IBr3 (P-1) was studied in r²SCAN+D3(BJ) (remark: doubtful), where its me* equals 0.40 mₑ. Within LDA, Mn6GaGe (P-6m2) is found to have a magnetic moment per atom of 1.79 μ_B/atom. Within PBEsol, SiCP2 (P2/m) is found to have a mean atomic volume of 13.5 Å³/atom. Within r2SCAN, IrPt (I4_1/amd) is found to have a mean atomic volume of 14.7 Å³/atom. Within PBEsol, Sr2AuAsO6 (C2/m) (-0.75% biaxial strain in the (010) plane) (remark: doubtful) is found to have a me* of 3.44 mₑ. Zr2GaB (R-3m) (+1% biaxial strain in the (11-20) plane) was studied in r2SCAN, where its electronic density of states near the Fermi level (within about 0.2 eV) equals 0.452 states/eV per atom, its ⟨vF⟩ equals 4.786 10⁵ m/s, its ΔE vs. the undeformed cell equals 2.361 meV/atom and its average in-plane normal stress (+ tensile, − compressive) equals 2.101 GPa. Within r2SCAN, V3Ta4 (R-3) (on the lattice of V3Mo4) is found to have an electronic density of states near the Fermi level (within about 0.4 eV) of 1.340 states/eV per atom. Within rVV10, Ga2Al3B3P8 (P-6m2) (remark: doubtful: it includes the strain energy of another functional's geometry) is found to have a formation energy of 0.19 eV/atom. Within HSE06+BSE, sodium hydrogen selenide (P4mm) is found to have an electron–hole binding energy of the lowest direct excitonic state of 0.841 eV. Within HSE06, BaCu2SnS4 (I222) (at 1 GPa) is found to have an a-axis lattice constant of 6.357 Å, a unit-cell parameter b of 7.339 Å, a c of 8.099 Å, a ρ of 4.495 g/cm3, a nearest-neighbor distance averaged over all atoms of 2.353 Å and a shortest Ba nearest-neighbour distance of 3.257 Å. In experiments on BaCu2SnS4 (trigonal, P31) at ambient pressure, the density is 4.574 g/cm³ (single crystal, calculated from X-ray cell). Within HSE06, Zr3GeO8 (I-42m) (-0.8% uniaxial strain along [001]) is found to have a calculated Eg^dir of 5.958 eV, a ΔE vs. the undeformed cell of 0.758 meV/atom and a uniaxial stress σ (positive in tension) of -2.476 GPa. Within PET-OMat-S (machine-learned potential), Ta2OsIr2NiZn2 (P-4m2) (remark: doubtful: it relaxed to a cell whose proportions differ from the given one's by over 8%) is found to have a G_VRH of 75.13 GPa, a polycrystalline Young's modulus (Hill) of 203.1 GPa, an elastic stiffness coefficient c11 of 363.5 GPa, an elastic stiffness coefficient c12 of 124.6 GPa, an elastic stiffness coefficient c13 of 199.2 GPa and an elastic stiffness coefficient c33 of 282.2 GPa. NiPbH6 (R-3m) was studied in PBEsol, where its mean atomic volume equals 8.7 Å³/atom. oxygen (P4_2/mnm) was studied in r2SCAN, where its maximum spin magnetic moment on a single atom equals 0.661 Bohr magnetons. Within HSEsol, BaSrPt2Sn6 (Amm2) (remark: doubtful) is found to have an electronic density of states near the Fermi level (within about 0.2 eV) of 0.345 states/eV per atom. MgZn3Se2Te2 (Pmm2) was studied in PET-OMat-S+D3(BJ) (machine-learned potential), where its G_VRH equals 20.64 GPa, its polycrystalline Young's modulus (Hill) equals 54.57 GPa, its Poisson's ratio νH in the Hill approximation equals 0.322, its polycrystalline P-wave velocity equals 3.966 km/s, its shear sound speed (polycrystalline) equals 2.031 km/s and its Debye temperature (elastic) equals 227.8 K. Within rVV10, C9H11NO3 (P1) (at 2 GPa) is found to have a mean atomic volume of 8.2 Å³/atom. In experiments on C9H11NO3 (P1) at ambient pressure, the volume is 9.32 Å³/atom (173 K, diffraction). TiPdSi (Pnma) was studied in mBEEF, where its formation energy equals -0.90 eV/atom. AuGaClBr3 (P1) was studied in r2SCAN, where its mean atomic volume equals 34.0 Å³/atom. La4Ti3O12 (R-3) was studied in TM, where its mean atomic volume equals 12.3 Å³/atom. Experimentally, it has a volume of 12.33 Å³/atom (diffraction). Within r2SCAN, LuScNb2Si2 (Pmma) is found to have an electronic density of states near the Fermi level (within about 0.4 eV) of 0.723 states/eV per atom. Within PET-OMat-S (machine-learned potential), Ti3Nb2Ru3 (Cmmm) is found to have a G_VRH of 72.36 GPa, a polycrystalline Young's modulus (Hill) of 192.9 GPa, a Poisson's ratio νH in the Hill approximation of 0.333, a polycrystalline P-wave velocity of 5.879 km/s, a shear sound speed (polycrystalline) of 2.940 km/s and a Debye temperature (elastic) of 392.2 K. In2NBi (P4/nmm) was studied in SevenNet-l3i5 (machine-learned potential), where its formation energy equals 0.31 eV/atom. Within r²SCAN+D3(BJ), SO3 (P21/c) (+3% biaxial strain in the (001) plane, other dimensions held) is found to have a nearest-neighbor distance averaged over all atoms of 1.459 Å, a shortest O nearest-neighbour distance of 1.402 Å and a maximum first-shell O–neighbour separation r_max of 1.633 Å. Mn2Ga2Si (P-3m1) was studied in r2SCAN, where its electronic density of states near the Fermi level (within about 0.2 eV) equals 0.452 states/eV per atom, its DOS spin polarization near EF equals -36.27 % and its maximum spin magnetic moment on a single atom equals 2.503 Bohr magnetons. Ca2PtRhSi2 (P2_1/m) (+0.75% biaxial strain in the (001) plane) was studied in r2SCAN, where its maximum first-shell Pt–neighbour separation r_max equals 3.181 Å and its out-of-plane strain normal to (001) equals -0.513 %. Within HSE06, MgAu2SnS4 (P-42m) (remark: doubtful: it includes the strain energy of another functional's geometry) is found to have a formation energy of -0.45 eV/atom. CdZn2O3 (P3m1) was studied in AM05 (remark: doubtful: it includes the strain energy of another functional's geometry), where its formation energy equals -1.18 eV/atom. Within PBEsol, Ni5Ir (P4/mmm) is found to have a mean atomic volume of 11.1 Å³/atom. PbAl2ZrO6 (Amm2) was studied in SevenNet-l3i5 (machine-learned potential), where its mean atomic volume equals 11.6 Å³/atom. Within MACE-MPA-0 (machine-learned potential), PZT 50/50 (Pmm2) (-1.5% biaxial strain in the (001) plane) (remark: doubtful: it relaxed to a cell whose proportions differ from the given one's by over 8%) is found to have a ΔE vs. the undeformed cell of 1.146 meV/atom and an average in-plane normal stress (+ tensile, − compressive) of -1.009 GPa. Within r2SCAN, GeSi7 (P-4m2) is found to have an a-axis lattice constant of 3.865 Å, a c of 10.93 Å, a ρ of 2.739 g/cm3 and a nearest-neighbor distance averaged over all atoms of 2.362 Å.